Simulation summary

According to hybrid DFT (HSE06), Hf3N4 [R-3m] has a theoretical energy gap of 2.0 eV. In the lab, Hf3N4 (I-43d) shows a band gap of 1.8 eV (at an unstated temperature, by x-ray absorption and emission).
At the DFT (r2SCAN) level, Cu6Si [R-3m, #166] shows an atomic volume of 12 A^3/atom.
At the DFT (r2SCAN) level, YSc2AlN [P4/mmm] shows a small-sphere absorption in water over the 400–700 nm range of 14 μm²/μm³ and a small-sphere absorption in water over the 700–1350 nm range of 2.7 μm²/μm³.
At the DFT (r2SCAN) level, HfZrGa2 [I41md, #109] shows a small-sphere absorption in water over the 400–700 nm range of 17 μm²/μm³ and a small-sphere absorption in water over the 700–1350 nm range of 5.8 μm²/μm³.
According to DFT (r2SCAN), CaHf2TeO8 [Cmmm, #65] has an energy separation between the two highest valence bands of 0.35 eV.
According to r²SCAN+rVV10, hydrohalite (NaCl·2H2O) has a hull distance of 6 meV/atom, a crystal binding energy relative to isolated atoms of 3.52 eV/atom and a crystallographic density Dx of 1.72 g/cm3. Experiment gives it a density of 1.654 g/cm³ (hydrohalite, X-ray density).
At the DFT (r2SCAN) level, Y3Rh4 [R-3, #148] shows an interband part of Im ε(ω) at a photon energy of 0.5 eV of 73, an interband part of Im ε(ω) at a photon energy of 0.75 eV of 53, an interband part of Im ε(ω) at a photon energy of 1 eV of 39, an interband part of Im ε(ω) at a photon energy of 1.25 eV of 30, an interband part of Im ε(ω) at a photon energy of 1.5 eV of 26 and an interband part of Im ε(ω) at a photon energy of 2 eV of 17.
At the r²SCAN shifted to the HSE06 gap level, monoclinic AgSbS2 [C2/c, #15] shows a theoretical absorption onset relative to the band gap of 0.19 eV, an absorption threshold for vertical transitions at α = 10 μm⁻¹ of 2.65 eV, a linear absorption coefficient (direct transitions, 589 nm) of 0.00 per μm and an ideal PCE at 0.5 μm absorber thickness (direct transitions only) of 14.8 %.
According to r²SCAN+rVV10, EuBi3O4Cl3 [I4mm, #107] has a density of states at the Fermi level with spin-orbit coupling of 0.48 per eV per atom.
According to DFT (r2SCAN), Ni6RuGa [Fmmm, #69] has an atomic volume of 11 A^3/atom.
According to DFT (r2SCAN), Ag7S2F2 [C2/m, #12] has an atomic volume of 17 A^3/atom.
At the r²SCAN+rVV10 shifted to the HSE06 gap level, C14H17ClO3S [P21, #4] shows an absorption threshold for vertical transitions at α = 1 μm⁻¹ of 4.96 eV, a theoretical absorption onset relative to the band gap of 0.07 eV, an absorption threshold for vertical transitions at α = 10 μm⁻¹ of 5.66 eV, a linear absorption coefficient (direct transitions, 589 nm) of 0.00 per μm and an ideal PCE at 0.5 μm absorber thickness (direct transitions only) of 0.0 %.